1. Pb3F5Br [Cmc2_1, orthorhombic], P = 4.5 GPa: PBE0@PBE calculated direct band gap 5.537 eV
2. CoCdSn4 [I4/mcm, tetragonal]: PBE highest spin moment of any atom 0.390 Bohr magnetons
3. TiMoN2 [P-6m2], +1.5% uniaxial strain along [0001]: LDA density of electronic states g(E) within roughly 0.2 eV on either side of the Fermi level 0.436 states/eV per atom
4. Cu2AuIn [F-43m, cubic]: PBEsol density of electronic states g(E) within roughly 0.2 eV on either side of the Fermi level 0.264 states/eV per atom, average band velocity magnitude at EF 12.82 10⁵ m/s
5. Li2YBiS4 [C2/m, monoclinic]: PBEsol (remark: without LO-TO splitting) highest phonon wavenumber at q = 0 (without LO–TO splitting) 288 1/cm
6. ordered In0.75Ga0.25P [Amm2, orthorhombic], under biaxial strain of +1.5% in the (001) plane, other dimensions fixed: PBEsol average nearest-neighbour interatomic distance 2.477 Å, shortest Ga–X distance (X in the first shell) 2.414 Å, d_max from Ga to its first coordination shell 2.463 Å
7. hexagonal close-packed osmium: PBEsol density of electronic states g(E) within roughly 0.2 eV on either side of the Fermi level 0.570 states/eV per atom, average band velocity magnitude at EF 8.018 10⁵ m/s
8. ordered InP0.8As0.2 [Cm, monoclinic]: GFN1-xTB (tight binding) bulk modulus K 64 GPa
9. Fe3PtPd4 [P4/mmm, tetragonal]: PBEsol volume per atom 13.7 Å^3/atom
10. ordered Zr0.5Ti0.5Se2, 2D sheet, both in-plane lattice constants changed by +0.8%: PBE lowest zone-center optical phonon frequency (negative if imaginary) -95.03 1/cm
11. Ge6SiC5 [Cm, monoclinic]: LDA (remark: doubtful: it includes the strain energy of another functional's geometry) heat of formation 0.71 eV/atom
12. BaCd2CSe [P3m1, trigonal], under biaxial strain of +2% in the (0001) plane, other dimensions fixed: PBE E(ε) − E(0) 6.292 meV per atom, mean in-plane stress σ∥ (positive = tensile) 2.025 GPa
13. TaSbO5 [I4mm], at 20 GPa: MACE-MPA-0 (machine-learned potential) volume per atom 16.3 Å^3/atom
14. ordered Ga0.5Al0.5Sb [P3m1, trigonal], -1.5% uniaxial strain parallel to [11-20]: PBE+D3 calculated band-gap energy 0.40 eV
15. lead monoxide, 2D sheet, keeping the SnO lattice: RPBE calculated band-gap energy 2.83 eV
16. Fe4PtNi5 [P2/m], -3% biaxial strain in the (100) plane: PBEsol volume per atom 10.9 Å^3/atom
17. TaWC2 [P4/mmm]: r2SCAN (remark: without LO-TO splitting) highest phonon wavenumber at q = 0 (without LO–TO splitting) 604 1/cm
18. GeBi2Se2Te2 [R3m, rhombohedral]: PBEsol calculated band-gap energy 0.00 eV
19. rutile HfO2 [P42/mnm]: PBE unit-cell edge length a 4.860 Å, length of lattice vector c 3.224 Å, density 9.181 g/cm^3, average nearest-neighbour interatomic distance 2.095 Å, shortest Hf–X distance (X in the first shell) 2.095 Å, d_max from Hf to its first coordination shell 2.098 Å [experiment: HfO2 (tetragonal, P42/nmc): density = 10.1 g/cm³]
20. Hf3Ru2 [P6_3/m, hexagonal]: PET-MAD-S 1.6 (machine-learned potential) G_VRH 31.24 GPa, VRH Young's modulus 87.34 GPa, single-crystal elastic constant C11 176.1 GPa, single-crystal elastic constant C12 129.1 GPa, single-crystal elastic constant C13 114.2 GPa, single-crystal elastic constant C33 221.0 GPa
21. α-cristobalite-like CO2 [P41212]: PET-OMat-S+D3(BJ) (machine-learned potential) bulk modulus K 131 GPa [experiment: CO2 (Pa-3): bulk modulus = 6.35 GPa (150 K, adiabatic)]
22. In2GeSiO7 [Cm, monoclinic]: AM05 calculated band-gap energy 2.26 eV
23. pyrite-type ruthenium oxide: GFN1-xTB (tight binding) polycrystalline longitudinal sound velocity 6.182 km s⁻¹, polycrystalline shear wave velocity 3.239 km s⁻¹, Debye temperature (elastic) 505.3 K [experiment: RuO2 (P42/mnm): Debye temperature = 569 K (single crystal, calorimetric, T^3 term of specific heat)]
24. Ge2HfSnO6 [P4/mmm, tetragonal]: PBEsol lowest zone-center optical phonon frequency (negative if imaginary) -235.1 1/cm
25. CdZnGe4O10 [Amm2]: LDA (remark: doubtful) hole effective mass (harmonic mean over directions) 1.299 m0
26. TiNbGe2Si2 [F222, orthorhombic], +2% uniaxial strain parallel to [010]: PET-MAD-S 1.6 (machine-learned potential) E(ε) − E(0) 3.773 meV per atom, tension-positive uniaxial stress 3.831 GPa
27. iron diantimonide [Pa-3, cubic]: r2SCAN net magnetization 0.65 μB/atom
28. La2MnCoSi2 [P-4m2, tetragonal]: PBE heat of formation -0.57 eV/atom
29. tetratantalum hafnium pentacarbide [Immm, orthorhombic], -1% uniaxial strain parallel to [001]: r2SCAN unit-cell edge length a 3.189 Å, lattice constant b 4.507 Å, length of lattice vector c 15.73 Å, density 14.14 g/cm^3, average nearest-neighbour interatomic distance 2.231 Å, shortest C–X distance (X in the first shell) 2.223 Å
30. Ba2ZrSnO6 [P4/mmm, tetragonal]: WC electron effective mass m* 0.40 m0
31. GaP [R-3m], at 4 GPa: PBEsol volume per atom 19.7 Å^3/atom [experiment: GaP (F-43m) at ambient pressure: volume = 20.24 Å³/atom (diffraction)]
32. zinc-blende gallium(III) nitride [F-43m, cubic], biaxial ε∥ = -1.2%, (001) plane: LDA calculated band-gap energy 2.05 eV [experiment: unstrained GaN (β, F-43m): band gap = 3.23 eV (300 K, direct)]